Calculated properties

diamond-cubic Ge (Fd-3m, no. 227), (001)-oriented surface, slab thickness 14.4 Å, H-passivated | GGA-PBE | surface energy γ relative to the bulk crystal and gas-phase H2: 0.572 J/m2
MoP2 (C2/m) | MACE-MPA-0 (machine-learned potential) | cell volume per atom: 14.8 Å3/atom
YLa (P3m1, no. 156) | GGA-PBE | compression modulus: 32 GPa
orthorhombic BaH2, (001)-oriented surface, 3.9 Å thick film | HSEsol | ionization potential (IP): 4.41 eV
Ca4Al6O13 (I-43m), neutral Ca vacancy, 46-atom cell | GGA-PBE | computed maximum gap around the Fermi energy: 3.942 eV | computed highest occupied to lowest unoccupied eigenvalue gap: 0.000 eV
W2SeTe3 (Pm, no. 6), neutral point defect V_Se (site 1 of 2), 24-atom supercell, elemental reference states | r²SCAN+D3(BJ) | energy of formation: 3.72 eV
spinel Rh2MnO4 | GGA-PBEsol | unit-cell parameter a: 8.540 angstrom; vs measured: a = 8.613 Å (powder, diffraction)
MnP2GeSe6, neutral point defect Ge_P in a sheet, 30-site supercell | GGA-PBE | vacuum work function: 5.09 eV